r²SCAN0 predicts that In3Ga3NP4As (P1, no. 1) (-0.75% biaxial strain in the (010) plane) has a calculated minimum direct energy gap of 1.936 eV.
HSE06 predicts that CdHfSiO5 (C2/c) has a calculated minimum direct energy gap of 4.691 eV and a directionally averaged hole effective mass (harmonic mean) of 2.177 m_0.
PBEsol gives stannite-type Cu2HgSiTe4 (+1% uniaxial strain along [100]) (remark: doubtful: the gap is so narrow that the bands may be crossed or inverted) a calculated minimum direct energy gap of 0.052 eV.
WC predicts that Mg2HfGeO6 (R3, no. 146) has a calculated minimum direct energy gap of 4.160 eV.
HSE06+D3(BJ) gives C8H4As2 (P21/c, no. 14) (remark: doubtful) a calculated minimum direct energy gap of 1.536 eV.
HSE06 gives NaBrF2 (R-3m, no. 166) (at 5 GPa) a calculated minimum direct energy gap of 2.904 eV and a directionally averaged hole effective mass (harmonic mean) of 1.005 m_0.
HSE06 gives CsPbSiO3F (P-6m2, no. 187) (on the lattice of CsPbCO3F) a calculated minimum direct energy gap of 4.809 eV.
HSE06+D3 predicts that Sr2CaBr6 (C2/m) (+0.75% uniaxial strain along [001]) has a calculated minimum direct energy gap of 5.477 eV, an elastic strain energy of 0.131 meV atom⁻¹ and a uniaxial stress σ (positive in tension) of 0.207 GPa.
HSE06 gives CdPbCl6 (R-3) a calculated minimum direct energy gap of 2.226 eV, a G_Hill of 11.77 GPa, a Hill Young's modulus E_H of 29.60 GPa, an elastic stiffness constant C11 of 30.95 GPa, an elastic stiffness constant C12 of 8.49 GPa and an elastic stiffness constant C13 of 16.56 GPa.
HSE06 gives Pb3Be3S2Se4 (Cm, no. 8) (+1.5% uniaxial strain along [010], other dimensions held) a calculated minimum direct energy gap of 1.997 eV and a median of the energy distribution of optical transitions of 5.236 eV.
HSE06 predicts that In8AlGaP6Sb4 (C2) has a calculated minimum direct energy gap of 0.591 eV.
evGW0@r²SCAN gives AuCl3 (gold chloride) (P21/c, no. 14) (at 2 GPa) a calculated minimum direct energy gap of 3.369 eV.
evGW0@r²SCAN predicts that ordered Cd2Ge0.5Si0.5O4 (P2/m, no. 10) (+0.8% biaxial strain in the (010) plane) has a calculated minimum direct energy gap of 2.115 eV.
HSE06 gives Cd3PCl3 (Pm) a calculated minimum direct energy gap of 2.047 eV, a G_Hill of 7.62 GPa, a Hill Young's modulus E_H of 20.30 GPa, a Poisson's ratio ν_H in the Hill approximation of 0.332, an aggregate compressional wave velocity V_P of 2.919 km/s and a transverse sound velocity v_t of the polycrystalline aggregate of 1.463 km/s.
RS-DDH gives C2N2S (Pbca, no. 61) a calculated minimum direct energy gap of 6.536 eV.
PBEsol gives ordered Zn0.5Cd0.5O2 (P21/c, no. 14) a calculated minimum direct energy gap of 1.838 eV.
HSE06 gives HfV2WO10 (hafnium vanadium tungsten oxide) (P4, no. 75) (at 5 GPa) a calculated minimum direct energy gap of 2.559 eV and a median of the energy distribution of optical transitions of 7.699 eV.
r²SCAN+D3(BJ) gives P4SeO7 (P-1, no. 2) a calculated minimum direct energy gap of 3.952 eV.
B3PW91 predicts that Zn3S2Se (P63mc) (at 2 GPa) has a calculated minimum direct energy gap of 3.202 eV and a median of the energy distribution of optical transitions of 7.629 eV.
LDA predicts that WSSe (P-6m2) (+0.5% biaxial strain in the (0001) plane) has a calculated minimum direct energy gap of 0.819 eV. Experiment gives WSSe (alloy, P63/mmc) an optical gap of 1.77 eV (1 layer, micro-photoluminescence peak).
DD-RSH-CAM predicts that C10H10F6ClN2P (C2/m, no. 12) (remark: doubtful: the cell may not be fully relaxed) has a calculated minimum direct energy gap of 7.662 eV.
DD-r²SCANH predicts that Ca3Al3Sn2VO14 (P321, no. 150) has a calculated minimum direct energy gap of 4.125 eV and a median of the energy distribution of optical transitions of 10.67 eV.
rVV10 predicts that CsRbPtH4 (cesium rubidium platinum hydride) (I-4m2, no. 119) (+1% uniaxial strain along [100]) has a calculated minimum direct energy gap of 2.374 eV.
HSE06 gives an isolated sheet of ordered SnSe0.5Te0.5 (+1% biaxial strain in its plane) a calculated minimum direct energy gap of 1.355 eV, a directionally averaged hole effective mass (harmonic mean) of 0.236 m_0, an elastic strain energy of 1.359 meV atom⁻¹ and a mean in-plane stress (σ_xx + σ_yy)/2 (negative in compression) of 0.449 N/m.
LDA gives AuNCO (R-3, no. 148) a calculated minimum direct energy gap of 1.902 eV.
HSE06+D3(BJ) predicts that CH7N7O4 (Pc, no. 7) (at 1 GPa) has a calculated minimum direct energy gap of 3.921 eV.
HSE06+D3 predicts that C10H6Se2 (P-1, no. 2) (on the lattice of C10H6S2) has a calculated minimum direct energy gap of 3.164 eV and a directionally averaged hole effective mass (harmonic mean) of 2.050 m_0.
LDA gives NaNCO (R3m, no. 160) (at 12 GPa) a calculated minimum direct energy gap of 4.637 eV.
N12-SX predicts that FrKNaAs (francium potassium sodium arsenide) (P-3m1, no. 164) has a calculated minimum direct energy gap of 0.207 eV.
HSE12s predicts that Ti2ZnBr4 (titanium zinc bromide) (C2/m, no. 12) (on the lattice of Ti2HgBr4) has a calculated minimum direct energy gap of 0.571 eV.
HSE06 gives ordered Mg0.6Zn0.4Se0.4Te0.6 (Imm2, no. 44) a calculated minimum direct energy gap of 2.611 eV.
SCAN0 gives C4H10F4GeS2 (P21/c, no. 14) a calculated minimum direct energy gap of 7.001 eV.